DFT results

Crystal; Symmetry; Case; observed; Theory; Remark; Result
CrMn2GaN; P4/mmm; ordering with P4/mmm symmetry, 67% of pairs unlike; -; LDA; doubtful; magnetic moment 0.44 μ_B/atom
PbB2SiO6; R-3; -; -; PBEsol; -; calculated E_g^dir 4.678 eV
rock-salt zirconium nitride; Fm-3m; -; shear modulus = 160 GPa, Young's modulus = 510 GPa (fcc), C11 = 471 GPa (rock salt), C12 = 88 GPa (295 K, neutron scattering); AM05; -; "density of states at the Fermi level 0.326 states/eV per atom; mean magnitude of the group velocity on the Fermi surface 10.44 10⁵ m/s; modulus of rigidity (Hill average) 162.8 GPa; E_VRH 406.4 GPa; c11 591.1 GPa; c12 108.3 GPa"
Hf3ZrO8; P-4m2; -; -; LDA; -; average volume per atom 10.6 Å3/atom
WReS3Te; P3m1; -; -; PBE+D3(BJ); -; ΔE_f -0.42 eV/atom
Ge3Si; P63mc; under +4.5% shear between [0001] and [1-100]; -; PBEsol; -; lowest optical phonon frequency at Γ (imaginary shown as negative) 49.65 cm^-1
Cd3ZnS3Se; Pm; +0.75% uniaxial strain along [010]; -; PBEsol; -; average volume per atom 24.2 Å3/atom
matlockite-type BaFI; P4/nmm; -1.5% uniaxial strain along [110]; unstrained BaFI (P4/nmm): static permittivity = 8.8; PBE; -; static relative permittivity 9.5
LaAgO2; R-3m; -; -; LDA; -; calculated band-gap energy 2.90 eV
Sn2Bi2Se5; Cm; -; -; AM05; -; average volume per atom 29.0 Å3/atom
ScCd2; Fd-3m; -; -; r2SCAN; -; "D_calc 6.843 g/cm³; average nearest-neighbor distance 3.014 angstrom; a-axis lattice constant 8.061 angstrom; average of the 6 shortest interatomic distances from the Cd site 2.850 angstrom"
Li2TaNbO6; R3; +0.75% (0001) biaxial strain; -; PBE; doubtful; electron effective mass 2.92 m_e
Cd5ZnS6; P3m1; +1% biaxial strain parallel to (0001), zero out-of-plane strain; -; PBE; -; calculated E_g^dir 1.042 eV
hexagonal diamond (carbon); -; -; C (diamond, Fd-3m): Poisson's ratio = 0.07 (CVD), microindentation hardness = 10060 kgf/mm², longitudinal speed of sound = 18350 m/s, or 18.35 km/s (293 K), transverse speed of sound = 12.8 km/s; r2SCAN; -; "c33 1352 GPa; c44 487.9 GPa; isotropic Poisson ratio (VRH) 0.064; calculated Vickers hardness (empirical relation) 83.87 GPa; polycrystalline longitudinal sound velocity 18.38 km/s; polycrystalline shear wave velocity 12.55 km/s"
L12 Pd3Fe; -; -; ordered moment = 2.86 μB (Cu3Au type, for Fe); LDA; -; "density of states N(E) averaged over approximately E_F ± 0.2 eV 0.986 states/eV per atom; mean magnitude of the group velocity on the Fermi surface 2.780 10⁵ m/s; spin polarisation near the Fermi level -46.92 %; largest local magnetic moment (spin contribution) 3.155 Bohr magnetons"
BaSrTiSnO6; I-4; -; -; PBEsol; -; ΔE_f -2.80 eV/atom